DFT results

According to DFT-PBEsol, orthorhombic Mo2C [Pnma] has an E_form of -0.19 eV per atom. When Mo2C (hexagonal, P63/mmc) is measured, the formation enthalpy is -11 kcal/mol.
According to MS1, rock-salt HgO [Fm-3m] (at 8 GPa) has a mean atomic volume of 13.9 Å3/atom. In experiments on HgO (Imm2) at ambient pressure, the volume is 16.13 Å³/atom (diffraction).
At the MACE-MPA-0 (machine-learned potential) level, tetragonal Ti6CoPt [I4/mmm] shows a mean atomic volume of 15.9 Å3/atom.
According to DFT (LDA), orthorhombic Ru2Ir3Co [Amm2] (-2% uniaxial strain along [100]) has a N(E) within ~0.2 eV of E_F of 1.053 states/eV per atom, a DOS spin polarization near E_F of -0.96 % and a maximum local spin moment of 0.496 μ_B.
According to DFT-PBEsol, rhombohedral LaFeO3 [R-3c] (spins up-up-down-down) has a N(E) within ~0.4 eV of E_F of 0.639 states/eV per atom and a maximum local spin moment of 2.515 μ_B. In the lab, LaFeO3 (Pnma) shows an ordered moment of 4.65 μB (for Fe, 43 K, neutron powder diffraction).
According to DFT (r2SCAN), tetragonal MnCo3 [P4/mmm] has a net spin moment of 2.21 μB per atom. As measured, Co0.75Mn0.25 (alloy, Fm-3m) has a saturation moment per atom of 0.5 μB (magnetisation).
According to PBEsol+D3, tetragonal ordered Mg0.5Hg0.5SnP2 [I-4] has an E_form of -0.19 eV per atom.
At the MACE-MPA-0 (machine-learned potential) level, Sc6TeSe4 [C2/m] shows a Hill shear modulus of 38.34 GPa, an aggregate Young's modulus Y (VRH) of 97.04 GPa, a Voigt-Reuss-Hill Poisson ratio ν_VRH of 0.266, a longitudinal sound speed in the polycrystalline material of 4.970 km s⁻¹, a v_t (polycrystal) of 2.807 km s⁻¹ and a θ_D^el of 331.1 K.
At the r2SCAN+D3(BJ) level, monoclinic ordered WSTe0.75Se0.25 [Cm] (-1.6% uniaxial strain along [010]) shows a length of lattice vector a of 27.14 Å, a b lattice parameter of 3.255 Å, a unit-cell edge length c of 5.742 Å, a crystal density of 8.874 g/cm^3, an average nearest-neighbor distance ⟨d_NN⟩ of 2.515 Å and a shortest W nearest-neighbour distance of 2.428 Å.
According to hybrid DFT (HSE06), B2 RuGa [Pm-3m] (+0.75% biaxial strain in the (001) plane) has a N(E) within ~0.2 eV of E_F of 0.505 states/eV per atom, a mean carrier speed at the Fermi energy of 9.102 10⁵ m/s, a strain energy per atom of -0.662 meV/atom and a mean biaxial stress (tension positive) of 1.950 GPa.
At the r2SCAN+D3(BJ) level, triclinic C10H10Br2N2 [P-1] shows a hole effective mass (harmonic mean over directions) of 3.828 m0.
At the GW (G0W0 from PBEsol) level, C18Br6 [Fdd2] (at 3 GPa) shows a calculated lowest direct band-gap energy E_dir of 2.201 eV.
According to MACE-MPA-0 (machine-learned potential), monoclinic ZrCo3Ge4 [Pm] has a B_0 of 116 GPa.
According to DFT (r2SCAN), KInSe2 [R-3m] has a lowest zone-center optical phonon frequency (negative if imaginary) of 91.61 cm^-1.
At the PET-MAD-S 1.6 (machine-learned potential) level, monoclinic Au8In2Sb [C2/m] shows a mean atomic volume of 20.2 Å3/atom.
At the hybrid DFT (HSE06) level, Ba2AlTaO6 [Fm-3m] shows a calculated lowest direct band-gap energy E_dir of 5.192 eV.